At the r²SCAN level, TaPd4 (#87) shows an E_f of -0.40 eV atom⁻¹.
According to LDA, Pb5CdSe3Te3 (#156) (remark: doubtful: it includes the strain energy of another functional's geometry) has an E_f of -0.41 eV atom⁻¹.
At the r²SCAN level, WCr2PtC (P4/mmm) (+1% biaxial strain in the (001) plane) shows an average DOS within approximately ±0.4 eV of the Fermi level of 0.689 states/eV per atom, a largest local magnetic moment (spin contribution) of 1.967 μ_B, a strain energy of 4.083 meV/atom and a mean in-plane stress (negative in compression) of 4.869 GPa.
At the PBEsol level, Cu3O2 (R-3m) shows an average DOS within approximately ±0.2 eV of the Fermi level of 0.760 states/eV per atom, a spin polarisation near the Fermi level of -3.85 %, a shear modulus (VRH average) of 10.60 GPa, a Hill-averaged Young's modulus of 29.88 GPa, a C11 of 75.18 GPa and a C12 of 60.62 GPa.
At the r²SCAN level, Fe2Pt2PdNi2 (C2/m) shows a total magnetic moment per atom of 1.24 Bohr magnetons per atom.
According to PBEsol, CrPtPdNi (#10) (+1.6% isotropic strain within the (010) plane) has an a of 4.593 angstrom, a unit cell dimension b of 2.659 angstrom, a c lattice constant of 4.720 angstrom, a mass per unit volume of 12.61 g/cm3, a mean nearest-neighbor separation of 2.654 angstrom and a shortest center-to-vertex distance in the Pt coordination polyhedron of 2.654 angstrom.
According to HSE06, Nb2RuIrO8 (#44) (+1.5% isotropic strain within the (001) plane) has a total magnetic moment per atom of 0.08 Bohr magnetons per atom.
At the PBEsol level, Zr5Se4 (#87) shows an E_f of -1.23 eV atom⁻¹.
At the rev-vdW-DF2 level, W3CrO12 (#8) (at 5 GPa) (remark: doubtful) shows an electron effective mass of 1.38 m₀.
According to PBEsol, Sc3Pd4Zn2 (#12) has a lowest ω_opt(Γ) (< 0 if imaginary) of 54.76 cm-1.
According to HSE06, Ti2WSi3C6 (P3m1) has an average DOS within approximately ±0.4 eV of the Fermi level of 0.154 states/eV per atom.
According to r²SCAN, La3Y2LuO9 (#156) (ε_biax = -2.25% in the (10-10) plane, all other strains zero) has an electron effective mass of 1.99 m₀.
At the HSE06 level, Nb3Ru3Ga2 (R3m) shows an E_f of -0.47 eV atom⁻¹.
At the r²SCAN level, CuAl2-type FeGe2 (sheared by +4.5% between the [110] and [001] axes) (remark: doubtful) shows a strain energy of 4.714 meV/atom and a shear stress σs of 2.277 GPa.
According to SCAN+rVV10, CaHF (#215) has a strong-absorption edge at α = 10 × 10⁴ cm⁻¹ of 4.159 eV, an optical reflectivity at a wavelength of 589 nm of 7.076 %, a real part of the complex refractive index at 589 nm of 1.725, an absorption index k at 589 nm of 0.000, a real part of the complex refractive index at 193 nm of 2.003 and an absorption index k at 193 nm of 0.314.
At the MS1 level, AgAuCl4 (#12) (uniaxially strained by +4.5% along [001]) shows a calculated min. direct gap of 1.247 eV.
At the GAM level, BaNb2O6 (Pmma) shows a volume of 14.5 Å^3/atom. Measurements on BaNb2O6 (P21/c) find a volume of 13.86 Å³/atom (diffraction).
At the HSE06 level, Ga2AlB2P5 (#160) (uniaxially strained by +1% along [0001]) shows a calculated Eg of 1.44 eV.
At the MACE-MPA-0 (machine-learned potential) level, LuOH (#166) (remark: without LO-TO splitting) shows a highest phonon wavenumber at q = 0 (without LO–TO splitting) of 1192 cm-1.
According to vdW-DF-cx, KNi2Te2 (#139) has an E_f of -0.38 eV atom⁻¹.
According to HSE06, Pb3SnS4 (#31) has a volume of 27.3 Å^3/atom.
At the r²SCAN level, Pd2In3 (P-3m1) (+1.2% biaxial strain in the (0001) plane) shows a volume of 20.4 Å^3/atom.
According to HSEsol, Zr2PtSiGe (I4/m) has a volume of 16.8 Å^3/atom.
At the PBEsol level, Fe7Mn3 (P3m1) shows an average DOS within approximately ±0.2 eV of the Fermi level of 1.220 states/eV per atom.
At the TPSS level, Sr2Pt4SnGeSi2 (P-4m2) (at 8 GPa) shows a calculated Eg of 0.00 eV.
At the AM05 level, Na2N2F (#12) shows an E_f of -1.25 eV atom⁻¹.
According to DD-RSH-CAM, C10H10F6ClN2P (#12) (sheared by +3% between the [100] and [010] axes) (remark: doubtful: the differences between the cells may be largely numerical noise or rounding) has a calculated min. direct gap of 7.621 eV.
According to r²SCAN, Cd6S5Se (#160) (at 1 GPa) has a hole conductivity effective mass (directional harmonic mean) of 0.431 m₀.
According to PBEsol, AuSi4Sb2 (#12) has an average DOS within approximately ±0.2 eV of the Fermi level of 0.349 states/eV per atom.
At the PET-OMat-S (machine-learned potential) level, CrCo7 (P4/mmm) shows a lowest ω_opt(Γ) (< 0 if imaginary) of 155.0 cm-1.
According to HSE06+D3, AgC6F5 (#63) has an electron effective mass of 1.47 m₀.
At the HSE06 level, BiMoN2 (R-3m) shows an average DOS within approximately ±0.2 eV of the Fermi level of 0.524 states/eV per atom and an average electron speed at the Fermi level of 5.414 10⁵ m/s.